First-principles data

SO2 (Aea2) (+2% uniaxial strain along [010]) was studied in HSE06+D3, where its cell parameter a equals 6.054 Å, its b-axis lattice constant equals 6.074 Å, its c equals 6.261 Å, its theoretical density equals 1.848 g/cm³, its mean nearest-neighbor separation equals 1.423 Å and its distance from sulfur to the closest atom in its first coordination shell equals 1.423 Å. Measurements on SO2 (Aea2) find a = 6.07, b = 5.94, c = 6.14 Å (143 K, diffraction, on the paper's own axes). Measurements on unstrained SO2 (phase not stated) find a density of 1.9 g/cm³.
Within GLLB-SC, wurtzite-derived Zn2PN3 (-2.4% uniaxial strain along [100]) is found to have a calculated min. direct gap of 4.837 eV.
Within vdW-DF-C09, NiCo2Fe3 (C2/m) (at 9 GPa) is found to have a magnetic moment of 1.5 μB per atom.
MoZr4N5 (R-3m) was studied in HSE06, where its calculated band-gap energy equals 0.0 eV.
Within r2SCAN, CaBNO5 (P3121) is found to have a formation energy from the elements of -1.7 eV per atom.
CdLiLaAs2 (P3m1) was studied in PBEsol, where its formation energy from the elements equals -0.9 eV per atom.
Within LDA, cubic perovskite NiTlF3 (Pm-3m) (remark: not the ground state) is found to have a magnetic moment of 0.4 μB per atom. When NiTlF3 (6H, P63/mmc) is measured, the saturation moment per atom is 0.084 μB (77 K).
Within PBEsol, Sn3GeTe4 (Pmmm) is found to have a theoretical density of 6.592 g/cm³ and a mean nearest-neighbor separation of 3.055 Å.